Simulation summary

With rSCAN, we obtain for NaLiSnF6 (space group P312) (on the lattice of NaLiTiF6) a calculated smallest direct gap of 6.422 eV.
With r2SCAN, we obtain for Al3NAs2 (space group I-4m2) (+3% biaxial strain in the (001) plane) (remark: without LO-TO splitting) a highest zone-center phonon frequency of 486 cm⁻¹.
With HSE06+D3(BJ), we obtain for ReMoS4 (space group Amm2) a volume of 16.8 Å³ per atom.
Calculations on tetragonal scheelite lutetium orthoniobate (+0.5% biaxial strain in the (001) plane) with PBEsol (remark: without LO-TO splitting) yield a highest zone-center phonon frequency of 778 cm⁻¹.
Calculations on Cu2MgSnS2Se2 (space group C2) with PBEsol yield a formation energy of -0.56 eV per atom.
Calculations on CaAgSb (space group F-43m) with r2SCAN-L yield a volume of 26.2 Å³ per atom. As measured, CaAgSb (Pnma) has a volume of 24.75 Å³/atom (diffraction).
With LDA, we obtain for WSnS2Te2 (space group C2) (remark: doubtful: it includes the strain energy of another functional's geometry) a formation energy of -0.08 eV per atom.
With DD-r2SCANH, we obtain for Y3O4Br (space group P4/mmm) a calculated smallest direct gap of 4.353 eV.
With r2SCAN+rVV10, we obtain for V2Mo3 (space group Fmmm) a calculated band gap of 0.00 eV.
With SCAN, we obtain for VIr (space group Pm-3m) a density of states within about 0.2 eV of the Fermi level of 0.845 states/eV per atom, a mean Fermi velocity of 4.815 10⁵ m/s, a spin polarisation near the Fermi level of 65.16 % and a largest spin moment on one atom of 1.235 μB.
With HSE06, we obtain for AgCdGaTe3 (space group P1) a calculated band gap of 0.72 eV.
With HSE06, we obtain for BeMgSi2P4 (space group I-4) a formation energy of -0.42 eV per atom.